Calculated properties

ordered Ga0.8Al0.2P0.8As0.2 (Imm2, #44) / LDA / calculated direct band gap 1.347 eV
zinc blende cadmium sulphide / EV93 / calculated direct band gap 1.813 eV [measured: band gap = 2.42 eV (sphalerite, 298 K)]
SnFBr (C2/m, #12), at p = 8 GPa / rVV10 / calculated direct band gap 1.900 eV
ScNaSe2 (R3m, #160), lattice fixed to that of ScAgSe2 / HISS / calculated direct band gap 3.751 eV
MgCd2ZnS4 (P3m1) / HSE06 / calculated direct band gap 2.624 eV
strontium orthosilicate (Sr2SiO4) (P21/m, #11), at p = 4 GPa / TASK / calculated direct band gap 7.522 eV
Mg4STe3 (Amm2) / HSE06 / calculated direct band gap 2.492 eV
Pb3Zn2Se2Te3 (R3m, #160) / HSE06 / calculated direct band gap 1.102 eV / hole effective mass (harmonic mean over directions) 0.339 m_0
Cs3Au3P2 (R-3m, #166), uniaxial strain ε = +2.25% along [11-20] / LDA / calculated direct band gap 1.082 eV
Li2CdSnS4 (I-42m, #121), -1.5% equibiaxial strain in (001) / RS-DDH / calculated direct band gap 3.499 eV [measured: unstrained Li2CdSnS4 (Pmn21): band gap = 3.26 eV (powder, diffuse reflectance)]
Mg2Zn4Se5Te (P3m1, #156) / GW (G₀W₀@HSE06) / calculated direct band gap 2.236 eV
Ag2CdSnSTe3 (Cm, #8), uniaxial strain ε = -2% along [010] / evGW0@r2SCAN / calculated direct band gap 0.528 eV
Mg6TeS4Se (Cm, #8) / HSE06 / calculated direct band gap 3.860 eV
InGaAl4P6 (P3m1, #156) / HSE06 / calculated direct band gap 2.105 eV
Sr5TeSe4 (I4/mmm), at 1 GPa / DD-RSH-CAM / calculated direct band gap 3.438 eV
YBiO2S (P3m1, #156) / RS-DDH / calculated direct band gap 3.798 eV